Computed values

We ran GFN1-xTB (tight binding) on Ti₄C₃ in No. 160 (+2% uniaxial deformation along [0001]) and found that its strain energy is 4.127 meV per atom and its uniaxial stress (tension positive) is 5.842 GPa. We ran WC on Sn₂CuPd in No. 58 and found that its calculated energy band gap is 0.00 eV. We ran DFT-PBE on strontium titanate in No. 194 (+3.6% equibiaxial strain in (0001)) and found that its unit-cell edge length a is 5.829 Å, its c-axis length is 13.60 Å, its density is 4.569 g/cm³, its ⟨dNN⟩ is 2.125 Å, its smallest first-neighbour distance of strontium is 2.675 Å and its first-shell Sr bond distance (max.) is 2.935 Å. Measurements on unstrained SrTiO3 (Pm-3m) find a density of 5.12 g/cm³ (293 K). We ran HSE06@PBE on HfGeO4 in I41/a (+6.75% shear strain between [100] and [001]) and found that its calculated Eg^dir is 6.306 eV. When a sheet of ZrSSe is calculated with revPBE, the formation enthalpy is -1.43 eV atom⁻¹. We ran PBE+D3(BJ) on ordered W₀.₂₅Mo₀.₇₅S₂ in No. 44 (-0.75% equibiaxial strain in (010)) and found that its volume is 17.1 Å³ per atom. When Sb₃AlB₂P₆ in No. 157 is calculated with PET-MAD-S 1.6 (machine-learned potential), the bulk modulus B is 43 GPa. When Re₂Mg₂O₇ in No. 227 is calculated with DFT-PBEsol, the formation enthalpy is -1.82 eV atom⁻¹. We ran DFT-PBEsol on CuLiAgS₂ in No. 119 and found that its formation enthalpy is -0.27 eV atom⁻¹. We ran r2SCAN+D3(BJ) on strontium sulfide in No. 225 (in the SrSe lattice) and found that its bulk modulus B is 33 GPa. Experiment gives unstrained SrS (Fm-3m) a bulk modulus of 58 GPa. When antimony trisulfide in No. 12 (+1.5% equibiaxial strain in (001)) is calculated with PBE+D3(BJ), the unit-cell edge length a is 14.25 Å, the cell length b is 3.856 Å, the c-axis length is 8.853 Å, the density is 4.662 g/cm³, the ⟨dNN⟩ is 2.516 Å and the smallest first-neighbour distance of antimony is 2.488 Å. Experiment gives unstrained Sb2S3 (black, Pnma) a density of 4.6 g/cm³ (298 K). When ZrSi in P63/mmc (+1.6% biaxial strain in the (0001) plane, other dimensions held) is calculated with DFT-PBEsol, the ⟨dNN⟩ is 2.753 Å, the smallest first-neighbour distance of silicon is 2.753 Å and the first-shell Si bond distance (max.) is 2.753 Å. We ran DFT (LDA) on manganese arsenide in No. 194 (P63/mmc starting geometry) and found that its volume is 14.0 Å³ per atom. In experiments on MnAs (Pnma), the volume is 16.73 Å³/atom (diffraction). We ran DFT (LDA) on LaYNb2O8 in C2 and found that its unit-cell edge length a is 7.038 Å, its cell length b is 11.01 Å, its c-axis length is 5.063 Å, its density is 6.019 g/cm³, its ⟨dNN⟩ is 1.955 Å and its cell angle beta (conventional cell) is 130.4 degrees. When yttrium oxytelluride in No. 139 (-1% equibiaxial strain in (001)) is calculated with HSE06@PBE, the calculated Eg^dir is 3.194 eV. When HfTi₃CN₃ in No. 38 is calculated with PET-OMat-S (machine-learned potential), the Voigt–Reuss–Hill shear modulus is 161.1 GPa and the Young's modulus E in the Hill approximation is 398.4 GPa. We ran PET-MAD-S 1.6 (machine-learned potential) on 2H-Si₀.₅Ge₀.₅ and found that its Voigt–Reuss–Hill shear modulus is 49.00 GPa, its Young's modulus E in the Hill approximation is 122.1 GPa and its energy difference ΔE with respect to the P3m1 phase is 4.95 meV per atom. When YIn₅N₆ in No. 157 is calculated with DFT-r2SCAN, the average electron effective mass is 0.12 mₑ. We ran rVV10 on TeMoO₆ in No. 11 and found that its density is 5.192 g/cm³, its ⟨dNN⟩ is 1.846 Å, its unit-cell edge length a is 3.852 Å, its cell length b is 3.810 Å, its c-axis length is 13.93 Å and its cell angle beta (conventional cell) is 91.01 degrees. We ran DFT-r2SCAN on WCrScO₆ in No. 150 and found that its net magnetization is 0.33 μB per atom. We ran DFT-PBEsol on SnPb₂Se₃ in No. 164 and found that its bulk modulus B is 55 GPa. We ran GW (G0W0 from PBE) on Al₃PAs₂ in No. 156 and found that its calculated energy band gap is 1.98 eV. We ran PET-OMat-S (machine-learned potential) on 15R-SiC in R3m (-1.5% biaxial strain in the (0001) plane) and found that its volume is 10.2 Å³ per atom. Measurements on unstrained SiC (P3m1) find a volume of 10.33 Å³/atom (diffraction). When barium hexaboride in No. 221 is calculated with DFT-PBE (remark: without LO-TO splitting), the highest optical phonon frequency at Γ is 1110 cm⁻¹.